Computed values

- Cu3SbSe4 in I-42m: LAK (remark: doubtful: it includes the strain energy of another functional's geometry) enthalpy of formation -0.3 eV/atom; vs observed: formation enthalpy = -178.6 kJ/mol (298 K, EMF)
- rhombohedral SiGe7 in R3: DFT (r2SCAN) theoretical density 5.373 g/cm³, average nearest-neighbour interatomic distance 2.412 angstrom, a-axis lattice constant 9.780 angstrom, unit-cell parameter c 6.006 angstrom, mean interatomic distance between silicon and its 4 nearest neighbouring atoms 2.436 angstrom, mean interatomic distance between germanium and its 4 nearest neighbouring atoms 2.479 angstrom
- rhombohedral TaV2C2 in R-3m: DFT (r2SCAN) density of states N(E) averaged over approximately EF ± 0.2 eV 0.499 states/eV per atom, intraband plasma frequency ωp (isotropic average) 4.789 eV, in-plane Drude plasma frequency 4.722 eV, intraband plasma frequency ωp (E ∥ c) 4.921 eV, ⟨ρλ⟩ (orientational average) 10.26 10⁻¹⁶ Ω m², (ρλ)_ab 10.46 10⁻¹⁶ Ω m²
- tetragonal HfTiMnIr in P4mm: DFT (r2SCAN) (remark: without LO-TO splitting) highest phonon wavenumber at q = 0 (without LO–TO splitting) 336 cm-1
- cubic Au4In7Sn in P-43m: hybrid DFT (HSE06) (remark: doubtful) density of states N(E) averaged over approximately EF ± 0.4 eV 0.279 states/eV per atom
- monoclinic In2SSe2 in C2/m: DFT (LDA) enthalpy of formation -0.6 eV/atom
- tetragonal PdB in I41/amd: DFT (r2SCAN) density of states N(E) averaged over approximately EF ± 0.2 eV 0.280 states/eV per atom
- tetragonal NaAgCdSiTe4 in I-4: DFT-PBEsol elastic stiffness coefficient c11 49.33 GPa, elastic stiffness coefficient c12 32.49 GPa, elastic stiffness coefficient c13 29.92 GPa, elastic stiffness coefficient c33 33.09 GPa, elastic stiffness coefficient c44 -0.04 GPa
- ZnPbSn2P3Sb in P1: hybrid DFT (HSE06) enthalpy of formation 0.0 eV/atom
- tetragonal MgSr2Al7 in P-4m2: hybrid DFT (HSE06) calculated energy gap 0.0 eV
- tetragonal LaAgOSe in P4/nmm, +2% [001] uniaxial strain, lateral dimensions fixed: DFT-PBEsol calculated energy gap 1.2 eV
- Sc2SiGeS6 in R3: rev-vdW-DF2 electron effective mass 1.41 m₀
- MgPd3Pt2 in P-3m1: rSCAN density of states N(E) averaged over approximately EF ± 0.2 eV 0.825 states/eV per atom
- Co2Zn2Ge in P-3m1: DFT-PBEsol (remark: without LO-TO splitting) highest phonon wavenumber at q = 0 (without LO–TO splitting) 296 cm-1
- rhombohedral Ga2CO in R-3m, in the Al2CO lattice: MACE-MPA-0 (machine-learned potential) lowest ω_opt(Γ) (< 0 if imaginary) 17.97 cm-1
- monoclinic InGaB3As5 in Cm: DFT-PBEsol enthalpy of formation 0.1 eV/atom
- half-Heusler YNiSb, under biaxial strain of -2.4% in the (001) plane: PET-MAD-S 1.6+D3(BJ) (machine-learned potential) average lattice thermal conductivity at 300 K 9.828 W/m·K, κL perpendicular to c at 300 K 10.35 W/m·K, c-axis phonon thermal conductivity κph at T = 300 K 8.779 W/m·K, lattice thermal conductivity (κxx + κyy + κzz)/3 at 300 K with one isotope per element 10.07 W/m·K; vs observed: unstrained YNiSb (F-43m): thermal conductivity = 2.3 W/(m K) (300 K, lattice part)
- orthorhombic PbSnS2 in Amm2: DFT (LDA) mean atomic volume 23 Å³/atom
- monoclinic Sr2CP2BrI in Cm: DFT (r2SCAN) mean atomic volume 32 Å³/atom
- orthorhombic KCN in Pmmn, strained +4.5% in shear between [001] and [100]: SCAN0 calculated energy gap 8.0 eV
- rhombohedral Mg2PtGaO6 in R3: hybrid DFT (HSE06) elastic stiffness coefficient c33 291.2 GPa, elastic stiffness coefficient c44 85.23 GPa, Poisson's ratio νH in the Hill approximation 0.320, longitudinal wave velocity of the polycrystalline aggregate 6.739 km s⁻¹, transverse elastic wave velocity in the polycrystal 3.470 km s⁻¹, Debye temperature derived from elastic moduli 534.6 K
- tetragonal Cs2Na2OI2 in I4/mmm: HLE16 mean electronic dielectric constant ε∞ 2.576, direction-averaged n(0) 1.605, double refraction (ne − no) 0.037
- orthorhombic Y2AlSi2 in Immm: PET-OMat-S (machine-learned potential) mean atomic volume 20 Å³/atom; vs observed: volume = 20.17 Å³/atom (diffraction)
- rhombohedral Zn5SSe4 in R3m, +2.4% biaxial strain parallel to (11-20), zero out-of-plane strain: DFT-PBEsol (remark: doubtful) mean electronic dielectric constant ε∞ 7.301, direction-averaged n(0) 2.702
- tetragonal Ni7Al in I4/mmm, under biaxial strain of -1.5% in the (100) plane: DFT (r2SCAN) density of states N(E) averaged over approximately EF ± 0.2 eV 0.974 states/eV per atom, spin polarisation near the Fermi level -60.09 %, largest local spin magnetic moment μ_spin 0.733 μ_B, E(ε) − E(0) 4.168 meV atom⁻¹, mean biaxial stress (tension positive) -4.194 GPa
- tetragonal In5P4Sb in I-4: WC (remark: doubtful: it includes the strain energy of another functional's geometry) enthalpy of formation -0.2 eV/atom
- monoclinic AgPbInS3 in Cm: DFT-PBEsol lowest ω_opt(Γ) (< 0 if imaginary) 31.09 cm-1, mean electronic dielectric constant ε∞ 7.818, direction-averaged n(0) 2.796
- monoclinic Ta5Ni in C2/m: DFT-PBEsol bulk modulus K 211 GPa
- trigonal FrAg3S2 in P-3m1: DFT-PBEsol (remark: without LO-TO splitting) highest phonon wavenumber at q = 0 (without LO–TO splitting) 362 cm-1
- trigonal Cs6OTeS in P3m1: r²SCAN+D4 mean electronic dielectric constant ε∞ 3.967, direction-averaged n(0) 1.992, double refraction (ne − no) 0.009
- BaSrGeSe4 in Pm: hybrid DFT (HSE06) (remark: doubtful: it includes the strain energy of another functional's geometry) mixing enthalpy with respect to P21/m Ba2GeSe4 and P21/m Sr2GeSe4 7.251 meV atom⁻¹
- rhombohedral TiSn3S8 in R-3m: DFT-PBEsol electron effective mass 0.58 m₀